Simulation summary

When the (100) surface of SnGeSi (space group C2/m) (12.4 Å film, hydrogen-capped) is calculated with DFT-PBEsol, the computed direct band gap is 0.613 eV.
When ordered Ge0.25Sn0.75O2 (space group Immm, orthorhombic) is calculated with DFT-PBE, the highest phonon frequency at q = 0 for the cell used in the calculation is 740.5 cm^-1.
We ran r2SCAN+D3(BJ) on a sheet of In4Se3S (space group C2/m) (2 layers) and found that its ionization energy is 5.99 eV.
When K3CsCl2I2 (space group I4/mmm, tetragonal) is calculated with PET-OMAD-S (machine-learned potential), the bulk modulus is 15 GPa.
We ran PET-OMat-S (machine-learned potential) on MnP-type PtGe(100) (space group Pnma, orthorhombic) (5.8-Å-thick slab) and found that its surface energy σ is 1.10 J/m^2.
When a two-dimensional crystal of Ga6Te2SSe3 is calculated with DFT-PBE (remark: doubtful), the ionization energy is 5.55 eV.
We ran DFT-PBEsol on AlGa2N3 (space group Cm, monoclinic) and found that its cell length a is 11.62 angstrom, its cell length b is 3.158 angstrom, its lattice parameter c is 7.494 angstrom and its cell angle beta (conventional cell) is 105.1 °.
When NiPt2Co(110) (space group Pmmm, orthorhombic) (6.5-Å-thick slab) is calculated with DFT-r2SCAN, the net magnetization is 0.98 μ_B/atom.
We ran DFT (LDA) on Sb3GaSe4Te2 (space group Cm, monoclinic) and found that its bulk modulus is 41 GPa.
We ran DFT-PBE on the (10-10) surface of wurtzite AlN (space group P63mc) (8.1 Å film) (remark: doubtful: it includes the strain energy of another functional's geometry) and found that its surface energy σ is 2.27 J/m^2.
When a two-dimensional crystal of TiWTe3Se is calculated with DFT-r2SCAN (remark: doubtful: it includes the strain energy of another functional's geometry), the ΔE_mix vs. isostructural 2D WTiTe4 and 2D WTiSe4 is -18.16 meV/atom.
When the (11-20) surface of InGaNSb (space group P3m1) (7.7 Å film) is calculated with DFT-PBE (remark: doubtful: it includes the strain energy of another functional's geometry), the surface energy σ is 0.15 J/m^2.
When a two-dimensional crystal of Bi2MnSe2Te2 (space group R-3m, rhombohedral) (1 layer thick) is calculated with PBE+D3(BJ), the ionization energy is 4.67 eV.
Experimentally, undoped C (diamond) has a band gap of 5.5 eV (indirect, CVD diamond, EELS). When P substituting for C in C (space group R-3m) (under +0.5% of biaxial strain in the (111) plane, 1.85% P) is calculated with DFT-r2SCAN, the computed widest band gap in the vicinity of the Fermi level is 3.942 eV and the computed E_gap (HOMO-LUMO) is 0.000 eV.
We ran DFT-PBEsol on AlScYN3(11-20) (space group P3m1, trigonal) (8.0-Å-thick slab) and found that its surface energy σ is 2.29 J/m^2.
We ran DFT-PBE on C54 TiSi2(001) (4.3-Å-thick slab) and found that its mean density of states in a window of roughly ±0.2 eV centred on EF is 0.753 states/eV per atom.
Experimentally, Li (Im-3m) has a work function of 2.93 eV. We ran rSCAN on hcp Li(0001) (7.6-Å-thick slab) and found that its workfunction is 3.45 eV.
We ran PBE+D3(BJ) on a neutral Te vacancy in Al2TeSe (space group R3m) (28-atom cell) and found that its mean outward relaxation of the nearest neighbours around the defect is -0.438 angstrom and its maximum atomic displacement in the host lattice is 0.525 angstrom.
We ran DFT-PBEsol on ZrTi4N5 (space group Immm) and found that its mean density of states in a window of roughly ±0.2 eV centred on EF is 0.397 states/eV per atom.
We ran DFT-r2SCAN on the neutral Te vacancy in a sheet of HfSeTe (cell size N_atoms = 48) (remark: doubtful) and found that its workfunction is 4.60 eV.
We ran DFT (LDA) on a sheet of HfTaS2Te2 (space group P2/m) (2 layers) and found that its mean density of states in a window of roughly ±0.2 eV centred on EF is 0.512 states/eV per atom.
We ran DFT (LDA) on Ca4PSbO(100) (space group I4mm, tetragonal) (9.1-Å-thick slab) and found that its computed direct band gap is 0.635 eV.
We ran HSE06@PBE on BiSbSe3(100) (space group Pnma, orthorhombic) (17.4-Å-thick slab) and found that its computed band gap is 1.44 eV.
In the lab, PbTe (Fm-3m) shows an electron affinity of 4.6 eV (photoemission). We ran DFT-HSE06 on the (001) surface of rock-salt PbTe (space group Fm-3m) (9.7 Å film) and found that its electron affinity (EA) is 3.53 eV.